Compound & Space group & Case & Functional & Remark & Result & expt. \\
\hline
tetragonal rutile tin(IV) oxide & - & - & PBE+D2 & doubtful: it includes the strain energy of another functional's geometry & energy relative to the Pa-3 phase -55.10 meV/atom & - \\
SnGe2Si3N8 & Pm & - & DFT-r2SCAN & - & V/N 12.0 A^3/atom & - \\
InAl3SbAs3 & Cm & - & DFT-PBEsol & - & frequency of the lowest Γ-point optical mode (negative values denote imaginary frequencies) 65.17 cm^-1 & - \\
NiO2 (nickel(IV) oxide) & - & 2D sheet, isotropic in-plane strain of -1.5% & PW91 & - & EA 6.88 eV & - \\
ordered Ta0.5Nb0.5P & Imm2, orthorhombic & +0.75% [010] uniaxial strain & DFT-PBE & - & E(ε) − E(0) 0.719 meV/atom; uniaxial tensile stress (negative in compression) 1.946 GPa & - \\
ordered Sn0.25Si0.25Ge0.5 & P-4m2, tetragonal & - & DFT-HSE06 & - & calculated Eg^dir 0.423 eV & - \\
MoCo2 & Fd-3m & on the lattice of NbCo2 & DFT-PBEsol & - & density of states N(E) averaged over approximately EF ± 0.2 eV 1.608 states/eV per atom; spin polarization near EF -32.37 %; Voigt–Reuss–Hill shear modulus 112.6 GPa; E_Hill 288.0 GPa; elastic tensor component C11 360.5 GPa; elastic tensor component C12 145.9 GPa & - \\
Li6CuGa & P-6m2, hexagonal & - & PET-OMAD-S (machine-learned potential) & - & heat of formation -0.07 eV/atom & - \\
hexagonal Gd2O3 & P-3m1 & - & HSEsol & - & net magnetic moment μ 2.80 μB per atom & - \\
TaNbCN & R3m & +1% biaxial strain in the (10-10) plane & DFT-PBEsol & - & lattice constant c 15.53 Å; ρ_calc 11.34 g/cm³; mean nearest-neighbour (NN) spacing 2.179 Å; min. Nb–1NN distance 2.166 Å; first-shell Nb bond distance (max.) 2.315 Å; out-of-plane strain normal to (10-10) -0.666 % & - \\
tetragonal tungsten silicide & I4/mmm, tetragonal & +1.2% [110] uniaxial strain & PET-OMAD-S (machine-learned potential) & without LO-TO splitting & highest optical phonon frequency at Γ 426 cm^-1 & WSi2 (I4/mmm): highest zone-centre phonon = 450 cm⁻¹ (film, Raman scattering) \\
sinoite (disilicon dinitride oxide) & - & -2.4% [010] uniaxial strain & DFT-PBE & without LO-TO splitting & highest optical phonon frequency at Γ 1035 cm^-1 & - \\
Mn2CoPd & P4/mmm & - & PW91 & - & calculated VBM–CBM gap 0.00 eV & - \\
Ba2NiCdC6 & Fm-3m, cubic & - & DFT (LDA) & - & density of states N(E) averaged over approximately EF ± 0.2 eV 1.217 states/eV per atom; maximum local spin moment 0.000 μB & - \\
MnP-type FeP & Pnma & +1% biaxial strain in the (010) plane & DFT-PBEsol & - & maximum local spin moment 0.598 μB; E(ε) − E(0) 2.893 meV/atom; avg. in-plane stress (+ = tension) 4.381 GPa & unstrained FeP (MnP-type orthorhombic, helimagnetic, Pnma): ordered moment = 0.46 μB (for Fe, neutron diffraction) \\
NaBiZr2O6 & Amm2 & - & GW (G₀W₀@PBEsol) & - & calculated Eg^dir 5.039 eV & - \\
hexagonal close-packed nickel & - & - & EAM (force field) & - & B0 176 GPa & Ni (Fm-3m): bulk modulus = 177.3 GPa (293 K, unmagnetised, soft) \\
RuNi3CuAl5 & P4mm, tetragonal & - & DFT-r2SCAN & - & heat of formation -0.63 eV/atom & - \\
ordered Hf0.5Ti0.5O2 & Pc, monoclinic & - & SevenNet-l3i5 (machine-learned potential) & - & V/N 11.0 A^3/atom & - \\
CsCdCl3 (cesium cadmium trichloride) & R-3m, rhombohedral & fixed CsMnCl3 cell & B3LYP & - & calculated Eg^dir 5.045 eV & unstrained CsCdCl3 (P63/mmc): optical gap = 4.75 eV (optical absorption) \\
ThPdSn & F-43m, cubic & - & DFT (LDA) & without LO-TO splitting & highest optical phonon frequency at Γ 143 cm^-1 & - \\
Heusler TiAlRu2 & Fm-3m & - & DFT-PBEsol & - & density of states N(E) averaged over approximately EF ± 0.2 eV 0.905 states/eV per atom; Fermi-surface average of vF 3.297 10⁵ m/s & - \\
NiCu3 & Cmmm & at 6 GPa & AM05 & - & density of states N(E) averaged over approximately EF ± 0.2 eV 0.488 states/eV per atom; Fermi-surface average of vF 5.619 10⁵ m/s & - \\
Sb2STe2 & - & 2D sheet, isotropic in-plane strain of +1.5% & DFT (LDA) & doubtful & IP 5.15 eV & - \\
Cs3ClBr2 & P-6m2, hexagonal & - & PBEsol+D3(BJ) & without LO-TO splitting & highest optical phonon frequency at Γ 140 cm^-1 & - \\
BiRuAl2O6 & R3, rhombohedral & - & DFT-PBEsol & - & density of states N(E) averaged over approximately EF ± 0.2 eV 0.429 states/eV per atom; spin polarization near EF -93.98 %; maximum local spin moment 0.794 μB & - \\
Sr2PbHfO6 & P4/mmm, tetragonal & - & DFT-r2SCAN & - & V/N 14.6 A^3/atom & - \\
Cd3ZnS4 & P-43m & - & Stillinger-Weber (force field) & - & V/N 23.5 A^3/atom & - \\
TiNb3CN3 & P4/mmm & +1% biaxial strain in the (001) plane & DFT-PBEsol & doubtful & E(ε) − E(0) 3.767 meV/atom & - \\
PdPt2 & P-3m1, trigonal & - & DFT-PBEsol & - & out-of-plane (c-axis) ρλ product 4.047 10⁻¹⁶ Ω m² & - \\
ordered Ge1.5Si1.5N4 & R3, rhombohedral & - & PET-OMAD-S (machine-learned potential) & - & B0 223 GPa & - \\
BaFI & F-43m & at 4 GPa & DFT (LDA) & - & V/N 30.6 A^3/atom & BaFI (P4/nmm) at ambient pressure: volume = 28.74 Å³/atom (diffraction) \\